Compound; Space group; Case; Functional; Remark; Result; lab value
monoclinic Co2Ni; Cm; +3% uniaxial strain parallel to [001]; r²SCAN; -; "density of states within about 0.2 eV of the Fermi level 0.837 states/eV per atom; spin polarisation near the Fermi level -69.52 %; largest spin moment on one atom 1.910 μB; energy relative to the unstrained cell 7.330 meV/atom; uniaxial stress, positive in tension 7.334 GPa"; -
rhombohedral Al5P3As2; R3m; -; PET-MAD-S 1.6 (machine-learned potential); -; volume 21.5 Å³/atom; -
orthorhombic InCuO; Aem2; -3% uniaxial strain parallel to [100]; revPBE; -; volume 18.5 Å³/atom; -
SiGe; Ama2; +2% uniaxial strain along [010]; HSE06@PBE; -; theoretical band gap 0.89 eV; Si0.5Ge0.5 (alloy, amorphous): optical gap = 1.45 eV (film, hydrogenated a-Si,Ge:H, about 50 at.% Ge, glow discharge, Tauc plot)
trigonal Au2CdGeO4; P-3m1; lattice parameters set to Ag2CdGeO4 values; PBE+D3(BJ); -; density of states within about 0.2 eV of the Fermi level 0.473 states/eV per atom; -
CaZrO2S; P4/mmm; -; GGA-PBEsol; -; energy of formation -2.74 eV/atom; -
monoclinic Sn2CSiO8; C2; biaxially strained by +2% in the (100) plane; GGA-PBE; -; "energy relative to the unstrained cell 1.133 meV/atom; mean in-plane stress, positive in tension 0.869 GPa"; -
monoclinic ZrSnS2Se2; C2; -3% uniaxial strain parallel to [010]; PBE0@PBE; -; theoretical band gap 2.82 eV; -
monoclinic Cd5Hg5S2Se8; Cm; -; GGA-PBE; -; mean distance from the Hg site to its 4 nearest neighbours 2.689 Å; -
SnGe2Se3; Cm; +4.5% shear strain between [001] and [010]; PET-OMAD-S (machine-learned potential); -; "energy relative to the unstrained cell 1.350 meV/atom; shear stress 0.385 GPa"; -
cubic BaSrMn2O6; Fm-3m; -; GGA-PBE; not the ground state; volume 11.9 Å³/atom; -
α-quartz SiO2; P3121; +0.75% biaxial strain in the (0001) plane; non-SCC DFTB (tight binding); without LO-TO splitting; top optical phonon 1182 cm-1; unstrained SiO2 (P3221): highest zone-centre phonon = 1157 cm⁻¹ (1.5 K, infrared reflectivity fit)
Li4SnS3O; Cmc21; -; SevenNet-l3i5 (machine-learned potential); -; bulk modulus 38 GPa; -
AlNbO4; P-4m2; at 10 GPa; GGA-PBE; -; "lattice constant a 3.363 Å; lattice constant c 5.074 Å; density 5.320 g/cm³; mean distance to the nearest neighbour 1.895 Å; shortest distance from O to its first shell of neighbours 1.892 Å; longest distance from O to its first shell of neighbours 1.899 Å"; -
tetragonal MgCu2; I4/mmm; -; r²SCAN; -; energy of formation -0.03 eV/atom; MgCu2 (Fd-3m): formation enthalpy = -33.55 kJ/mol (calorimetry)
rhombohedral NaAgClBr; R3m; biaxially strained by +1% in the (0001) plane; GGA-PBE; -; "lattice constant a 4.185 Å; lattice constant c 19.46 Å; density 4.156 g/cm³; mean distance to the nearest neighbour 2.853 Å; shortest distance from Br to its first shell of neighbours 2.870 Å; longest distance from Br to its first shell of neighbours 3.043 Å"; -